DFT results

Formula; Space group; Case; experiment; Functional; Remark; Highest-frequency Γ mode without LO–TO splitting [1/cm]
cubic caesium silver antimony chloride; -; +3.6% [110]/[001] shear strain; unstrained Cs2AgSbCl6 (Fm-3m): highest zone-centre phonon = 288 cm⁻¹ (powder, Raman); DFT (PBEsol); without LO-TO splitting; 269
Mo3N4Nb; P-3m1; -; -; PET-MAD-S 1.6 (machine-learned potential); without LO-TO splitting; 561
CuSc2PbO6; P-6m2; -; -; MACE-MPA-0 (machine-learned potential); without LO-TO splitting; 629
Cu2NbTi; P4mm; -; -; SevenNet-0 (machine-learned potential); without LO-TO splitting; 238
trigonal tellurium; P3121; ε_biax = +1.5% in the (11-20) plane; unstrained Te (P3221): highest zone-centre phonon = 142 cm⁻¹ (Raman); DFT (LDA); without LO-TO splitting; 124
germanium(IV) selenide (GeSe2); -; ultrathin sheet; -; CHGNet 0.3.0 (machine-learned potential); without LO-TO splitting; 186
BaO9Sr2Ti3; P-3m1; -; -; rigid-ion Morse (force field); without LO-TO splitting; 788
boron nitride (BN); F-43m; -; highest zone-centre phonon = 1055 cm⁻¹ (zinc blende, UV Raman); AM05; without LO-TO splitting; 1052